First-principles data

When PbSn3Se4 (space group Cmmm) is calculated with SOGGA11, the ΔE$_f$ is -0.4 eV per atom.

We ran r²SCAN+SOC on Ti2VCu (space group P42/mmc) and found that its ΔE$_f$ is 0.0 eV per atom.

When K$_3$SeTaTe$_3$ (space group No. 160) is calculated with PBEsol (remark: doubtful), the ε$_∞$ (isotropic average) is 5.382 and the orientationally averaged refractive index in the long-wavelength limit is 2.320.

We ran r²SCAN on F$_6$MgSn (space group No. 225) (at 16 GPa) and found that its volume per atom is 13 Å³/atom.

When TiCrNiAl (space group F-43m) (+2.4% uniaxial strain along [001]) is calculated with MACE-MPA-0 (machine-learned potential) (remark: without LO-TO splitting), the top zone-centre optical mode is 298 cm⁻¹.

We ran HSE06 on Hf2Zr2As (space group P-3m1) and found that its lowest zone-center optical phonon frequency (negative if imaginary) is 71.96 cm⁻¹.

When Au$_4$La$_5$YZn$_2$ (space group No. 107) is calculated with r²SCAN+SOC, the ΔE$_f$ is -0.7 eV per atom.

When MoTa$_2$W$_4$ (space group No. 166) (+0.8% [0001] uniaxial strain) is calculated with r²SCAN, the lowest zone-center optical phonon frequency (negative if imaginary) is 132.7 cm⁻¹.

We ran PET-OMat-S (machine-learned potential) on F$_6$SnZn (space group No. 148) (under biaxial strain of -1.5% in the (0001) plane) and found that its strain energy is 0.548 meV atom⁻¹ and its avg. in-plane stress (+ = tension) is -0.407 GPa.

When FH$_4$K$_5$ (space group No. 166) is calculated with OFR2, the volume per atom is 21 Å³/atom.

We ran WC on Ag$_2$Al$_3$Sr (space group No. 191) and found that its N(E) within ~0.4 eV of E$_F$ is 0.298 states/eV per atom.

When C$_2$SiZr (space group No. 186) is calculated with PET-OMat-S (machine-learned potential) (remark: without LO-TO splitting), the top zone-centre optical mode is 775 cm⁻¹.

We ran HSE06 on AlB3N4 (space group P-4m2) (+1.2% biaxial strain in the (001) plane) and found that its calculated band gap is 4.8 eV.

When BiIn$_4$Sb$_3$ (space group No. 107) is calculated with r²SCAN+D3(BJ), the N(E) within ~0.2 eV of E$_F$ is 0.285 states/eV per atom.

We ran r²SCAN+rVV10 on Ti4Mo3Pt (space group Pmmm) and found that its N(E) within ~0.2 eV of E$_F$ is 1.008 states/eV per atom.

We ran r²SCAN+D4 on Cd$_2$MgS$_3$ (space group No. 164) (under biaxial strain of -1.5% in the (0001) plane, other dimensions fixed) and found that its strain energy is 6.067 meV atom⁻¹ and its avg. in-plane stress (+ = tension) is -3.168 GPa.

We ran r²SCAN on Al$_2$GeNi$_2$Ru (space group No. 139) and found that its volume per atom is 12 Å³/atom.

When Tl3NbSe4 (space group I-43m) is calculated with r²SCAN, the ΔE$_f$ is -0.7 eV per atom.

We ran TM on GaKS$_4$Sn (space group No. 82) (under biaxial strain of +0.75% in the (001) plane) and found that its strain energy is 0.332 meV atom⁻¹ and its avg. in-plane stress (+ = tension) is 0.357 GPa.

When BaSe$_3$Si (space group No. 12) is calculated with SevenNet-0+D3(BJ) (machine-learned potential), the bulk modulus K is 21 GPa.

We ran r²SCAN on Nb$_4$Pt (space group No. 12) and found that its lowest zone-center optical phonon frequency (negative if imaginary) is 77.20 cm⁻¹.

We ran MS-PBEl on Cu$_2$P$_2$Zr (space group No. 164) (uniaxial ε_[0001] = +4.5%, ε$_⊥$ = 0) and found that its calculated band gap is 0.0 eV.

We ran HSE06 on BaGeIr (space group No. 129) (under biaxial strain of +3% in the (001) plane) (remark: doubtful: it relaxed to a cell whose proportions differ from the given one's by over 8%) and found that its calculated band gap is 0.0 eV.

When wurtzite ZnO (space group P63mc) is calculated with r²SCAN, the volume per atom is 12 Å³/atom. Experiment gives ZnO (P63mc) a volume of 11.90 Å³/atom (298 K, diffraction).